Computed values

Task: estimate the DFT (PBEsol) result for rock-salt BaSe (space group Fm-3m) (+1.5% isotropic strain within the (001) plane).
Answer: static k value 14.5
As measured, unstrained BaSe (Fm-3m) has a static permittivity of 10.7.

Q: What does DFT (PBEsol) give for Al2PAs (space group R3m) (+1.2% isotropic strain within the (0001) plane)?
A: The static k value is 11.2.

Task: estimate the PBE+D3(BJ) result for BiTeCl (space group P63mc) (remark: doubtful).
Answer: static k value 23.9

Task: estimate the DFT-LDA result for RbCdScN2 (space group P-4m2).
Answer: static k value 12.6

Task: estimate the DFT (r2SCAN) result for KSn2Cl5 (space group I4/mcm) (under 4 GPa).
Answer: static k value 38.8

Q: What does DFT (PBE) give for PbSiO3 (space group Pm-3m) (+0.8% biaxial strain in the (111) plane) (remark: doubtful)?
A: The static k value is 215.3.

Q: What does DFT (PBEsol) give for Ga2AlN3 (space group Immm)?
A: The static k value is 36.6.

Q: What does DFT (PBEsol) give for ScAlO3 (space group R3c)?
A: The static k value is 15.4.

Task: estimate the DFT (PBE) result for SnSiO4 (space group F-43m).
Answer: static k value 4.5

Task: estimate the DFT (PBEsol) result for MgZnO2 (space group R-3m) (-3% [0001] uniaxial strain).
Answer: static k value 15.1

Task: estimate the DFT (PBE) result for InPS4 (space group I-4) (+2% [100] uniaxial strain).
Answer: static k value 9.0

Task: estimate the PBE+D3(BJ) result for w-BN (space group P63mc).
Answer: static k value 6.8
In the lab, BN (phase not stated) shows a static permittivity of 7.1 (298 K, from infrared measurement).

Task: estimate the PBE+D3(BJ) result for 2H-SnS2 (space group P-3m1).
Answer: static k value 15.4
Experimentally, it has a static permittivity of 6.2 (along c, infrared reflectivity).

Q: What does DFT (PBEsol) give for Li2NbBiO6 (space group R3)?
A: The static k value is 20.3.

Q: What does DFT (PBEsol) give for ThHf2O6 (space group C2/m)?
A: The static k value is 16.7.

Q: What does DFT (r2SCAN) give for half-Heusler ZrPtSn?
A: The static k value is 19.7.